crystal & space group & system & experiment & method & remark & net magnetic moment μ [μ_B/atom] \\
\hline
Fe3Ir & P4/mmm & +3.6% biaxial strain in the (001) plane, other dimensions held & - & WC & - & 2.24 \\
AsCrZr & Pnma, No. 62 & lattice parameters set to ZrCrP values & - & HSE06 & - & 0.00 \\
TaZrTi2O8 & P422 & - & - & LDA & - & 0.08 \\
Cl3Ni & R-3, No. 148 & - & - & r²SCAN+rVV10 & - & 0.25 \\
AuEu6Pt2 & P-31m, No. 162 & - & - & r2SCAN & - & 4.74 \\
MnPtGe & P63/mmc & - & MnPtGe (P-62c): saturation moment per atom 1.1 μB (powder, 1.8 K, SQUID magnetometry) & HISS & - & 1.42 \\
InTi4NiSe8 & F-43m & on the lattice of InCr4NiSe8 & - & HSE06 & - & 0.14 \\
NpSe & Pm-3m, No. 221 & - & - & PBEsol+D3(BJ) & - & 2.28 \\
Al2NdNi & Cmcm, No. 63 & [001] axis strained uniaxially by +2% & - & PBEsol & - & 0.92 \\
Al3Co4Ni2 & P-3m1, No. 164 & - & - & vdW-DF-cx+SOC & - & 0.46 \\
Co3N2 & I4/mmm, No. 139 & - & - & OFR2 & - & 0.18 \\
BMn & I4_1/amd, No. 141 & - & BMn (Pnma): saturation moment per atom 0.96 μB & HSE06 & - & 1.37 \\
VMnFeIn & F-43m & - & - & LDA & - & 0.21 \\
Co3NbV2 & P4/mmm, No. 123 & - & - & r2SCAN & doubtful: it relaxed to a cell whose proportions differ from the given one's by over 8% & 0.96 \\
Mn3PdTi4 & P4/mmm, No. 123 & [110] axis strained uniaxially by +1.6% & - & r2SCAN & doubtful & 0.17 \\
S4Se2TiV2 & P3m1, No. 156 & - & - & r²SCAN+rVV10 & - & 0.22 \\